Calculated properties

In experiments on CsO2 (I4/mmm), the volume is 24.55 Å³/atom (diffraction). Calculations on tetragonal CsO2 in I4/mmm with DFT-PBEsol yield a mean atomic volume of 22.2 A^3/atom.

With HSE06+BSE, we obtain for monoclinic NbTaY2O8 in P2 an electron–hole binding energy of the lowest direct excitonic state of 1.144 eV, a first bright exciton energy EX of 4.963 eV and a n at 589 nm including e–h interaction of 2.216.

Calculations on CdZn3SeTeS2 in Pmm2 with DD-RSH-CAM yield a calculated direct band gap of 2.143 eV.

Calculations on Sc2In2AlN5 in R-3m with DFT-r2SCAN (remark: without LO-TO splitting) yield a highest optical phonon frequency at Γ of 683 cm⁻¹.

Calculations on cubic ZrCaH6 in Fm-3m with GW (G0W0@r2SCAN) yield a calculated energy band gap of 5.06 eV.

Calculations on CoNiW2P4 in P-3m1 with SevenNet-0 (machine-learned potential) yield a lowest zone-center optical phonon frequency (negative if imaginary) of 65.13 cm⁻¹.

With rMGGAC, we obtain for trigonal MoNbSeTe3 in P3m1 ((0001)-plane biaxial strain: +1.5%) (remark: doubtful: the run may have ended in a false, metastable or unconverged electronic or spin state) a magnetization M of 0.00 Bohr magnetons per atom.

Calculations on AuIn3As2Te2 in P-4m2 (+4.5% shear strain between [110] and [001]) with PET-OMat-S (machine-learned potential) (remark: without LO-TO splitting) yield a highest optical phonon frequency at Γ of 198 cm⁻¹.

With GW (G0W0@HSE06), we obtain for tetragonal La2SrSe2F4 in I4/mmm (lattice parameters set to SrLa2S2F4 values) a calculated energy band gap of 2.98 eV.

Calculations on Sc2CoAg in P4/mmm (at 6 GPa) with DFT (LDA) yield a magnetization M of 0.06 Bohr magnetons per atom.

Calculations on rhombohedral Ga3RuCaLi in R3m ((0001)-plane biaxial strain: +1.5%) with DFT-HSE06 yield a calculated energy band gap of 0.00 eV.

Experimentally, Ti2MgO5 (Cmcm) has a volume of 11.37 Å³/atom (diffraction). With DFT-r2SCAN, we obtain for karrooite (Ti2MgO5) a mean atomic volume of 11.3 A^3/atom.

With r2SCAN50, we obtain for monoclinic InTlRbCsO4 in P2/m a calculated energy band gap of 5.34 eV.

With DFT-PBEsol, we obtain for orthorhombic PbRh2Y2Si in Imma a bulk modulus B0 of 93 GPa.

With evGW0@PBEsol, we obtain for CsSrF3 in R-3c a calculated energy band gap of 10.24 eV.

With DFT-r2SCAN, we obtain for rhombohedral Zn2Mo in R-3m a ρλ figure of merit for basal-plane transport of 8.898 10⁻¹⁶ Ω m² and an out-of-plane (c-axis) ρλ product of 16.58 10⁻¹⁶ Ω m².

Calculations on monoclinic Ni2Cl5F3 in Cm with DFT-r2SCAN (remark: not the ground state; doubtful) yield a lowest zone-center optical phonon frequency (negative if imaginary) of -319.9 cm⁻¹.

With DFT-PBEsol, we obtain for monoclinic BiZn2Ca2Sr2As3 in Cm a formation energy of -0.92 eV/atom.

Calculations on tetragonal Ca2OPo in P4/nmm with GAM yield a calculated direct band gap of 1.641 eV.

Calculations on orthorhombic GaV in Cmcm with DFT-r2SCAN (remark: without LO-TO splitting) yield a highest optical phonon frequency at Γ of 319 cm⁻¹.

Measurements on In3AlP4 (alloy, P63mc) find a band gap of 2.05 eV (nanostructure, 300 K, cathodoluminescence). With r2SCAN+rVV10, we obtain for In3AlP4 in P3m1 a calculated direct band gap of 1.503 eV.

With r2SCAN+SOC, we obtain for tetragonal Lu2Ba3O7 in I4/mmm (under 12 GPa pressure) a DOS near EF (about ±0.4 eV) of 0.632 states/eV per atom.

With PBEsol+SOC, we obtain for orthorhombic Fe4SbAs in Imma a DOS near EF (about ±0.4 eV) of 0.847 states/eV per atom, a largest local magnetic moment (spin contribution) of 2.694 Bohr magnetons and a maximum on-site orbital magnetic moment (absolute value) of 0.082 Bohr magnetons.

Calculations on rhombohedral CuScO2 ((11-20)-plane biaxial strain: +1.5%) with DFT-HSE06 yield a lowest zone-center optical phonon frequency (negative if imaginary) of 139.0 cm⁻¹.

With DFT-PBEsol, we obtain for orthorhombic Rb2K2Cs4Se3S in Fmm2 a formation energy of -1.06 eV/atom.

Measurements on MnFeNiGa (F-43m) at ambient pressure find a saturation moment per atom of 0.8625 μB (5 K, SQUID magnetometry). Calculations on MnFeNiGa in F-43m (at 10 GPa) with DFT-HSE06 (remark: doubtful: the run may have ended in a false, metastable or unconverged electronic or spin state) yield a magnetization M of 1.68 Bohr magnetons per atom.

With SCAN, we obtain for orthorhombic Si2GeSn in Pmm2 a DOS near EF (about ±0.2 eV) of 0.068 states/eV per atom.

Calculations on Mg3Al2Se6 in R3 with DFT-HSE06 yield a formation energy of -1.21 eV/atom.

With DFT-r2SCAN, we obtain for cubic RuIr in Pm-3m a DOS near EF (about ±0.2 eV) of 1.133 states/eV per atom, an average vF of 5.723 10⁵ m/s, a degree of spin polarisation around EF of -24.43 % and a largest local magnetic moment (spin contribution) of 1.426 Bohr magnetons.

With PBEsol+SOC, we obtain for cubic SnRhNb in F-43m (ε_[111] = +1.5%, uniaxial) a calculated direct band gap of 0.772 eV.

Calculations on Heusler GaCo2Fe (ε_[111] = -1.5%, uniaxial) with CHGNet 0.3.0 (machine-learned potential) (remark: without LO-TO splitting) yield a highest optical phonon frequency at Γ of 174 cm⁻¹.

Calculations on rhombohedral ZnHg4Se2Te3 in R3m ((11-20)-plane biaxial strain: -1%) with PET-OMat-S+D3(BJ) (machine-learned potential) (remark: without LO-TO splitting) yield a highest optical phonon frequency at Γ of 180 cm⁻¹.